{"compound": "Heusler TiCo2Sn", "expt.": "a = 6.066 Å (L2_1 Heusler, 300 K)", "method": "DFT (PBEsol)", "length of lattice vector a [Å]": 6.004}
{"compound": "MoW2O9", "space_group": "P-3m1", "method": "DFT (PBEsol)", "remark": "doubtful: the cell and its end members may not have kept one structure", "ΔH_mix relative to WO3 (Pm-3m) and MoO3 (Pm-3m) [meV per atom]": 1.512}
{"compound": "ordered PtPdSe3Te0.5S0.5", "space_group": "P1", "method": "rev-vdW-DF2", "ΔH_mix relative to PtPdSe3S (P21) and PtPdSe3Te (P21) [meV per atom]": 5.137}
{"compound": "PbSi2Ge3", "space_group": "Imm2", "system": "(010) surface, 12.2 Å film", "method": "MACE-MPA-0 (machine-learned potential)", "surface energy per unit area [J/m2]": 0.82}
{"compound": "TiPtSi2", "space_group": "Pmn21", "system": "(100) surface, 8.1 Å film", "method": "DFT (PBEsol)", "E_vac − E_F [eV]": 4.49}
{"compound": "MgHg2(1 1 0) slab", "space_group": "I4/mmm", "system": "d_slab = 10.8 Å", "method": "DFT (PBE)", "E_vac − E_F [eV]": 3.97}
{"compound": "ordered In0.2Ga0.8Sb", "space_group": "R3m", "method": "PBE+D3(BJ)", "computed VBM–CBM gap [eV]": 0.00}
{"compound": "full-Heusler LiPd2Ge(1 1 0) slab", "system": "d_slab = 8.5 Å", "method": "PET-OMAD-S (machine-learned potential)", "surface energy per unit area [J/m2]": 0.91}